CaAl2Se4 (space group Ama2)
functional: r2SCAN+rVV10
calculated Eg: 3.22 eV

orthorhombic perovskite NaMgH3
functional: an optimally tuned hybrid
calculated Eg: 6.12 eV

Sr3CaB8O16 (space group P1)
functional: GW (G₀W₀@r2SCAN)
calculated Eg: 9.70 eV

Tl2O3 (space group R-3c)
functional: HSE
calculated Eg: 0.00 eV
experiment: Tl2O3 (avicennite, Ia-3): band gap = 1.6 eV

Rb2ZrF6 (space group P-3m1)
functional: HSE
calculated Eg: 9.22 eV

TiOsS2I2 (space group Imm2)
functional: HSE
calculated Eg: 1.21 eV

Sr2FeH6 (space group Fm-3m)
functional: r²SCAN
calculated Eg: 1.86 eV

Cs2SrCeCl6 (space group R-3m)
functional: r²SCAN
calculated Eg: 0.00 eV

Mg2ZnN2 (space group P3m1)
functional: HSE
calculated Eg: 1.85 eV

LiC3I (space group P3)
functional: HSE
calculated Eg: 0.06 eV

defect chalcopyrite HgGa2Se4 (space group I-4)
functional: DD-r2SCANH with spin-orbit coupling
calculated Eg: 1.97 eV
experiment: band gap = 1.95 eV

KCuZrS3 (space group Cmcm)
functional: HSE
calculated Eg: 1.47 eV
experiment: optical gap = 1.4 eV (at an unstated temperature, by diffuse reflectance, on a powder)

Ba2HgWO6 (space group I4/m)
functional: HSE
calculated Eg: 3.41 eV

LaNd2Ta3O12 (space group Cmc21)
functional: r²SCAN
remark: 4f levels left out
calculated Eg: 4.01 eV

CaC2 (space group I4/mmm)
functional: DD-RSH-CAM
calculated Eg: 3.83 eV

SrGaBO4 (space group Cc)
functional: HSE
calculated Eg: 5.69 eV

Ni2GaSi3 (space group R3m)
functional: r²SCAN
calculated Eg: 0.00 eV

TaV2B4 (space group Immm)
functional: GGA-PBE
calculated Eg: 0.00 eV

NaAuS (space group P42/ncm)
functional: GGA-PBE
calculated Eg: 2.08 eV

CuSbS2 (space group Pnma)
functional: HSE06+D3
calculated Eg: 1.70 eV
experiment: optical gap = 1.4 eV (taken as an indirect edge, at an unstated temperature, by diffuse reflectance, on a powder)

kyawthuite (BiSbO4)
functional: r2SCANh
calculated Eg: 4.31 eV

Li3V2O5 (space group P-1)
functional: r²SCAN
calculated Eg: 0.50 eV

MgIn2F4 (space group I4/mmm)
functional: DD-r2SCANH with spin-orbit coupling
calculated Eg: 4.06 eV

LuCu3 (space group Cmcm), without spin polarization
functional: GGA-PBE
calculated Eg: 0.00 eV